Simulation summary

When rock-salt SrO (110) [Fm-3m, #225] (slab thickness = 3.6 Å) is calculated with PBEsol, the ionization potential is 3.20 eV. When the (110) surface of rock-salt NaBr [Fm-3m] (8.4 Å film) is calculated with LDA, the ionization potential is 6.19 eV. We ran PBE on the (010) surface of magnesium lead sulfide MgPbS₂ [Pmmn, #59] (slab thickness = 17.1 Å) and found that its ionization potential is 4.64 eV. We ran r2SCAN on ZrOSe (001) [P2₁3, #198] (slab thickness = 8.7 Å) and found that its ionization potential is 4.86 eV. When the (0001) surface of indium copper oxide InCu₃O₂ [R-3m, #166] (slab thickness = 6.5 Å) is calculated with RPBE, the ionization potential is 4.58 eV. We ran HSE06 on the (110) surface of zinc telluride ZnTe [F-43m, #216] (slab thickness = 4.3 Å) and found that its ionization potential is 5.84 eV. Experimentally, it has an ionisation energy of 5.76 eV ((110) face). We ran PBE on a (010) film of InI (about 12 Å thick, with K for the outermost In) and found that its ionization potential is 3.70 eV. We ran r2SCAN on the (110) surface of chalcopyrite BeSiAs2 [I-42d] (7.5 Å film) and found that its ionization potential is 5.48 eV. When GeSi₃C₃Sn (11-20) [P3m1, #156] (slab thickness = 8.3 Å) is calculated with PBE, the ionization potential is 4.30 eV. When a freestanding sheet of α-GeSe (thickness of 5 layers) is calculated with LDA, the ionization potential is 4.94 eV. When GeSe (orthorhombic (GeS-type, Pnma)) is measured, the ionisation energy is 5.47 eV (photoemission). When the (0001) surface of 4H-Ge [P63/mmc] (6.7 Å film, hydrogen-capped) is calculated with rSCAN, the ionization potential is 4.88 eV. We ran PBEsol on the (010) surface of lead zirconium titanium oxide Pb₂ZrTiO₆ [Amm2, #38] (slab thickness = 8.0 Å) and found that its ionization potential is 5.46 eV. We ran PBEsol on the (110) surface of CuSi2N3 [Cmc21] (14.2 Å film) and found that its ionization potential is 4.71 eV. When the (010) surface of Sc3InN4 [C2/m] (6.4 Å film) is calculated with PBEsol, the ionization potential is 4.20 eV. We ran PBE+D3 on AlPO₄ (001) [P2₁, #4] (slab thickness = 9.0 Å) and found that its ionization potential is 7.81 eV. When the (100) surface of SnSiO4 [P-421m] (9.1 Å film) is calculated with HSE06@PBE, the ionization potential is 8.78 eV.